formula, symmetry, system, lab value, functional, remark, result
Co2C, Pnnm, -, volume = 9.38 Å³/atom (diffraction), DFT (r2SCAN), -, average volume per atom 9.0 Å³ per atom
Al₂Ga₉Y₃, Immm, "(100) surface plane, terminated by Al2Ga9Y3 over Al2Ga9Y3", -, DFT (r2SCAN), -, vacuum work function 4.07 eV
CuS₂C₂N₂, P1̄, "(101) surface plane, terminated by CuS₂C₂N₂ over CuS₂C₂N₂, from the bulk band edges", -, r2SCAN+rVV10, -, E_vac − E_CBM 5.50 eV
Ru2Si3, Pbcn, "(100) surface, ending in half a plane of Si over Si and Ru, from the bulk band edges", -, hybrid DFT (HSE06), -, VBM depth below vacuum 5.03 eV
olivine-type Mg₂GeS₄, -, "F-on-S substitution (F_S), 8d: 0.17, 0.52, 0.25", -, r2SCAN with HSE06 band edges, further charges may be stable, (+1/-1) level relative to the valence band maximum 2.04 eV; (+1/-1) level's depth below the conduction band minimum 1.46 eV
Cu2BS3, Cc, "(001) surface, ending in S over 2 S", -, DFT (r2SCAN), -, vacuum work function 6.42 eV
NZP-type SrZr₄P₆O₂₄, -, "Sr interstitial (Srᵢ), under the most favorable growth conditions for the defect", -, r2SCAN with HSE06 band edges, further charges may be stable, midgap formation energy -1.01 eV
AuTa₁₄S₂, R3̄, "(0001) surface plane, terminated by Ta₃S over Ta", -, DFT (r2SCAN), -, outward displacement of the outermost S atoms relative to the slab centre 0.25 Å; outward displacement of the outermost Ta atoms relative to the slab centre -0.20 Å
ordered Mg₀.₅Cd₀.₅Te, Pmn2₁, "(010) surface plane, terminated by CdTe over CdTe, from the bulk band edges", -, hybrid DFT (HSE06), -, E_vac − E_CBM 3.64 eV
V₃LaO₉, P2₁/m, "interstitial H (Hᵢ), under the most favorable growth conditions for the defect", -, r2SCAN with HSE06 band edges, -, charge-state +1 formation energy (E_F at the VB maximum) -2.14 eV; charge-state 0 formation energy (E_F at the VB maximum) 0.30 eV
wurtzite GaN, P6₃mc, C–Mn complex (C_N–Mn_Ga), -, DFT (r2SCAN), -, (+1/0) level relative to the valence band maximum 1.14 eV; (0/-1) level relative to the valence band maximum 1.54 eV; (-1/-2) level relative to the valence band maximum 2.76 eV
cubic V₄GaS₈, -, "(110) surface plane, terminated by S over S and V", -, DFT (r2SCAN), -, vacuum work function 5.31 eV
β-Ga₂O₃, -, "O vacancy defect (Vac_O), Wyckoff position 4i (0.16, 0, 0.61)", -, r2SCAN with HSE06 band edges, further charges may be stable, ZPL energy for hole capture by the 0 charge state 2.63 eV; reorganization energy for hole capture by the q = 0 defect 1.22 eV; mean phonon energy ħω for hole capture at q = 0 44 meV; Huang–Rhys factor (lower bound) for hole capture in the 0 charge state 27.7; classical activation energy for non-radiative capture of a hole by the defect with charge 0 0.41 eV; luminescence band maximum for radiative capture of a hole by the defect with charge 0 1.41 eV
triclinic CaSi₂O₅, -, "N-on-O substitution (N_O), Wyckoff position 2i (0.48, 0.28, 0.12)", -, r2SCAN with HSE06 band edges, -, number of unpaired electrons in the +3 charge state 0.00; number of unpaired electrons in the +1 charge state 0.00; number of unpaired electrons in the 0 charge state 1; number of unpaired electrons in the -1 charge state 0.00
monoclinic HfO2, P21/c, N on O's site next to Si on Hf's site, -, DFT (r2SCAN), N_O–Si_Hf(+5) can rearrange into a lower defect; N_O–Si_Hf(+4) has rearranged away from the named sites, (+5/+4) level relative to the valence band maximum -0.10 eV
Al₂InPd₃Y₃, Amm2, "(010) surface plane, terminated by YPdIn over Al", -, DFT (r2SCAN), -, vacuum work function 3.72 eV